DFT results

C4 Cr1 Hf1 Si2 (P3m1, No. 156), in the unit cell of HfTaSi2C4 by r2SCAN → largest spin moment on one atom 2.062 μB
Al1 Cs1 Cu1 F6 (C2, No. 5) by HSE06 (remark: without LO-TO splitting) → highest zone-center phonon frequency 618 cm-1
As1 Cu1 In2 S2 (I-4m2, No. 119) by vdW-DF2 → volume 26.6 Å³/atom
Al5 Mo1 Pt1 Ti1 (Pmm2, No. 25) by PBEsol+DMFT → calculated band gap 0.00 eV
L12 ZrRh3, +3.6% (111) biaxial strain by HSE03 (remark: without LO-TO splitting) → highest zone-center phonon frequency 213 cm-1
B2 CoFe (Pm-3m, No. 221), -1.2% (110) biaxial strain by PBEsol → lowest optical phonon at the zone centre (negative if imaginary) 251.8 cm⁻¹
Mg1 O2 Zn1 (P4/mmm, No. 123), ε_[110] = +1.5%, uniaxial by B3LYP → calculated band gap 3.75 eV; vs observed: Mg1 O2 Zn1 (alloy, P63mc): band gap = 4.5 eV (film)
C1 Pb4 Si3 (P3m1, No. 156) by OFR2 → formation energy 0.70 eV/atom
Al1 N3 Zr2 (Immm, No. 71) by MACE-MPA-0 (machine-learned potential) → volume 11.1 Å³/atom
Al1 Nb1 O4 (Cmmm, No. 65) by DD-PBE0 → calculated smallest direct gap 3.304 eV
S1 Se1 W1 (P-3m1, No. 164), -2.4% (0001) biaxial strain by GFN1-xTB (tight binding) (remark: doubtful: it relaxed to a cell whose proportions differ from the given one's by over 8%) → energy relative to the unstrained cell 14.92 meV/atom, mean in-plane stress, positive in tension -5.795 GPa
Li2 S2 Sr1 (P-3m1, No. 164) by vdW-DF3-opt2 → elastic constant C13 27.34 GPa, elastic constant C33 94.98 GPa, elastic constant C44 36.77 GPa, Poisson's ratio (Hill average) 0.209, longitudinal speed of sound in a polycrystal 5.743 km/s, transverse speed of sound in a polycrystal 3.484 km/s
F6 Hg1 Mg1 Na2 (R3, No. 146) by r2SCAN (remark: without LO-TO splitting) → highest zone-center phonon frequency 460 cm-1
In1 Pt2 Zn1 (Pmm2, No. 25) by PBEsol (remark: without LO-TO splitting) → highest zone-center phonon frequency 195 cm-1
C5 Ge1 Si5 Sn1 (P3m1, No. 156), at p = 5 GPa by r2SCAN (remark: without LO-TO splitting) → highest zone-center phonon frequency 907 cm-1
Au2 Ta1 (I4/mmm, No. 139) by PBEsol → lowest optical phonon at the zone centre (negative if imaginary) 118.3 cm⁻¹
Hg4 Mg2 S3 Se3 (P1, No. 1) by optB86b-vdW (remark: doubtful: it includes the strain energy of another functional's geometry) → energy of mixing from MgHg2S3 and MgHg2Se3 in the Cmc21 structure -7.322 meV/atom
SrCuGaN (P4/nmm) by LDA (remark: doubtful) → density of states within about 0.2 eV of the Fermi level 0.290 states/eV per atom
Al2 Co1 (P4/mmm, No. 123) by HSE12 → bulk modulus 142 GPa
Ca6NiPd2In3 (Cmmm) by HSE06 → calculated band gap 0.00 eV
Al1 Li2 O4 Rh1 (P2/m, No. 10) by r2SCAN → volume 8.7 Å³/atom
antifluorite Li2Te (Fm-3m, No. 225), under biaxial strain of -1.5% in the (001) plane, other dimensions fixed by PBEsol+D3(BJ) → energy relative to the unstrained cell 2.289 meV/atom, mean in-plane stress, positive in tension -1.166 GPa
rhombohedral BiFeO3, ε_[0001] = -0.5%, uniaxial by MACE-MPA-0 (machine-learned potential) → lowest optical phonon at the zone centre (negative if imaginary) 82.58 cm⁻¹
Ag1 Pd2 W1 (P4/mmm, No. 123), +0.75% (001) biaxial strain by EAM (force field) → lowest optical phonon at the zone centre (negative if imaginary) 71.94 cm⁻¹
La1 Na1 O1 S1 (P4/nmm, No. 129) by BLYP → calculated band gap 3.38 eV
Cd3 Hg2 Mg1 Te6 (P3m1, No. 156), ε_[1-100] = +1.2%, uniaxial by TPSSh → calculated band gap 0.77 eV
Li1 Rh1 S2 (P-3m1, No. 164), applied [0001]–[1-100] shear of +1.5% by WC → calculated smallest direct gap 0.985 eV
Pt2Mo-type VNi2 (Immm, No. 71), -2.4% (001) biaxial strain by HSE06 → volume 10.7 Å³/atom; vs observed: unstrained VNi2 (Immm): volume = 11.57 Å³/atom (diffraction)
Ag1 Au1 Cu1 Zn1 (F-43m, No. 216) by r2SCAN → formation energy -0.09 eV/atom
Ge1 Ir1 Li1 Zr1 (F-43m, No. 216) by TM → formation energy -0.79 eV/atom
zinc-blende InP by r2SCAN → mean lattice thermal conductivity at 300 K 77.83 W/(m K), mean lattice thermal conductivity at 300 K with a single isotope of each element 78.69 W/(m K); vs observed: thermal conductivity = 68 W/(m K) (300 K, handbook value)
Na3Eu2BiS6 (C2/m) by r2SCAN → formation energy -1.52 eV/atom